Simulation summary

We ran HISS on α-tantalum hemicarbide and found that its volume per atom is 13.6 Å³ per atom. Experiment gives Ta2C (P-3m1) a volume of 13.77 Å³/atom (293 K, diffraction).

We ran MS-B86bl on thallium hexafluoroantimonate in R-3, rhombohedral and found that its volume per atom is 19.7 Å³ per atom.

When LaPtIn3 in I4mm, tetragonal (+1% biaxial strain in the (001) plane) is calculated with r²SCAN, the volume per atom is 24.9 Å³ per atom.

We ran PBEsol on CsGeSe3 in P-1, triclinic and found that its volume per atom is 32.6 Å³ per atom. Experiment gives CsGeSe3 (Pna21) a volume of 34.02 Å³/atom (293 K, diffraction).

We ran r²SCAN on rhombohedral LaAlO3 in R-3c (-1% uniaxial strain along [11-20]) and found that its volume per atom is 10.8 Å³ per atom. Measurements on unstrained LaAlO3 (R-3c) find a volume of 11.05 Å³/atom (diffraction).

We ran r2SCAN+D3(BJ)-ATM on Li6AsO5I in F-43m, cubic and found that its volume per atom is 11.8 Å³ per atom.

When Zr6CB5 in P4/mmm is calculated with PBEsol, the volume per atom is 14.1 Å³ per atom.

We ran SOGGA11 on SrMg2PtGa in I4mm, tetragonal and found that its volume per atom is 24.6 Å³ per atom.

We ran PBEsol on BeCd4Se5 in I-4, tetragonal (at 2 GPa) and found that its volume per atom is 24.5 Å³ per atom.

We ran BEEF-vdW on Mg7Ga in P-6m2, hexagonal and found that its volume per atom is 22.0 Å³ per atom.

We ran r²SCAN on Ta2Nb5 in I4/mmm and found that its volume per atom is 18.0 Å³ per atom.

We ran r2SCAN+D4 on In4PBi2Sb in P-4m2, tetragonal and found that its volume per atom is 33.8 Å³ per atom.

When BaCuAs2 in R-3m, rhombohedral is calculated with PBEsol, the volume per atom is 22.8 Å³ per atom.

We ran AM05 on orthorhombic osmium diboride (+2% biaxial strain in the (001) plane) and found that its volume per atom is 9.3 Å³ per atom. Measurements on unstrained OsB2 (Pmmn) find a volume of 9.18 Å³/atom (diffraction).

When Ruddlesden–Popper Sr3Ti2O7 in I4/mmm, tetragonal is calculated with MACE-MPA-0 (machine-learned potential), the volume per atom is 13.3 Å³ per atom. In the lab, Sr3Ti2O7 (I4/mmm) shows a volume of 12.92 Å³/atom (diffraction).

We ran r²SCAN on Ti2TaAl in Fm-3m, cubic and found that its volume per atom is 16.7 Å³ per atom.